Computed values

* trigonal BaMn₂Bi₂ (P3̄m1): SCAN (remark: not the ground state) net magnetic moment 2.0 μB/atom
* orthorhombic Cd₂HgS₂Te (Imm2), (010) in-plane biaxial strain of -1.5%: GGA-PBEsol volume 27 Å³/atom
* rhombohedral ordered Al₀.₄In₀.₆P₀.₈Sb₀.₂ (R3m): r2SCAN+SOC density of states within about 0.2 eV of the Fermi level 0.048 states/eV per atom
* monoclinic ordered LiGaSe₀.₅Te₁.₅ (C2): r²SCAN density 4.518 g/cm³, mean distance to the nearest neighbour 2.538 Å, lattice constant a 13.01 Å, lattice constant b 6.304 Å, lattice constant c 6.198 Å, β of the conventional cell 117.2 °
* monoclinic Na₃La₂AcTe₆ (C2/m): r²SCAN (remark: doubtful) mean electron effective mass 0.50 m_e
* rhombohedral InBiTe₂ (R3̄m): rev-vdW-DF2 bulk modulus 31 GPa
* full-Heusler TaFe₂Al, 8 GPa: GGA-PBEsol volume 12 Å³/atom
* monoclinic Cd₆STe₅ (C2/m): GGA-PBEsol formation energy -0.3 eV/atom
* cubic Zr₃CdC (Pm3̄m): r²SCAN calculated band gap 0.0 eV
* KOsF6 (R-3m): LDA net magnetic moment 0.4 μB/atom
* tetragonal YCu₃P (I4mm): mBEEF density of states within about 0.2 eV of the Fermi level 0.340 states/eV per atom
* AsSeCl (P3m1), at 3 GPa: r2SCAN+D3(BJ) lowest optical phonon at the zone centre (negative if imaginary) 108.7 cm⁻¹
* monoclinic CoPtSe₄ (P2/m), uniaxial [010] strain of -1.5%: HSE density of states within about 0.2 eV of the Fermi level 0.241 states/eV per atom
* BaAuO2 (P63/mmc), +3.38% shear strain between [0001] and [11-20]: HISS (remark: doubtful: the run may have ended in a false, metastable or unconverged electronic or spin state) lowest optical phonon at the zone centre (negative if imaginary) -628.3 cm⁻¹
* WNi2Pt2 (C2/m): r²SCAN mean distance from Ni to its 12 nearest neighbours 2.660 Å, mean distance from Pt to its 12 nearest neighbours 2.681 Å
* rhombohedral Na₂Li₂CaP₂ (R3̄m), -2.4% strain along [11̄00], no Poisson relaxation: GGA-PBEsol lowest optical phonon at the zone centre (negative if imaginary) 135.1 cm⁻¹
* orthorhombic ordered Ga₀.₂Al₀.₈N (Imm2), uniaxial [100] strain of +1%: r²SCAN longest distance from Ga to its first shell of neighbours 1.957 Å, mean transverse strain -0.239 %
* FeB-type ZrSi: r²SCAN lattice constant a 7.006 Å, lattice constant b 3.794 Å, lattice constant c 5.316 Å, density 5.608 g/cm³, mean distance to the nearest neighbour 2.601 Å, mean distance from Si to its 9 nearest neighbours 2.717 Å; vs measured: a = 6.968, b = 3.778, c = 5.291 Å (diffraction, on the paper's own axes), density = 5.56 g/cm³ (B27 orthorhombic)
* rhombohedral Mg₂CdTeO₆ (R3): SevenNet-l3i5+D3(BJ) (machine-learned potential) volume 12 Å³/atom
* triclinic WTeCl₄ (P1̄): r2SCAN+D3(BJ)-ATM formation energy -0.9 eV/atom
* tetragonal AgNi₂VS₄ (P4̄2m), uniaxial [110] strain of +2.4%: r2SCAN+rVV10 volume 20 Å³/atom
* monoclinic SrZnP (C2/m): r²SCAN lowest optical phonon at the zone centre (negative if imaginary) 98.62 cm⁻¹
* orthorhombic ordered WGe₀.₅Si₁.₅ (Amm2): LDA calculated band gap 0.0 eV
* monoclinic Ba₂SnPbO₆ (C2/m): HSE (remark: without LO-TO splitting) highest zone-center phonon frequency 717 cm-1
* In2Ga2AlP5 (I-4m2): GGA-PBEsol calculated band gap 1.3 eV
* D022 TaAl3 (I4/mmm), -1.5% biaxial strain in the (100) plane, other dimensions held: HSE density of states within about 0.2 eV of the Fermi level 0.101 states/eV per atom, energy relative to the unstrained cell 7.890 meV/atom, mean in-plane stress, positive in tension -5.586 GPa
* hexagonal-diamond Ge (P6₃/mmc), (112̄0) in-plane biaxial strain of +2.4%: r²SCAN strain normal to the (11-20) plane -0.763 %
* monoclinic ordered ZrSe₀.₇₅S₁.₂₅ (Cm), with the lattice vectors of Nb₄Se₃S₅: HSE06+D3(BJ) density of states within about 0.4 eV of the Fermi level 0.131 states/eV per atom
* tetragonal BaPbCl₄ (P4/mmm): r²SCAN formation energy -2.2 eV/atom
* monoclinic InAu₂Sb (Pm), uniaxial [010] strain of +0.75%: r2SCAN+SOC density of states within about 0.2 eV of the Fermi level 0.386 states/eV per atom, mean Fermi velocity 9.073 10⁵ m/s, energy relative to the unstrained cell 0.227 meV/atom, uniaxial stress, positive in tension 0.305 GPa
* orthorhombic Pd₃RhCo₆ (Amm2): GGA-PBEsol calculated band gap 0.0 eV
* orthorhombic Ta₃MoAsP₃ (Amm2): r²SCAN phonon-limited resistivity at 300 K 26 μΩ cm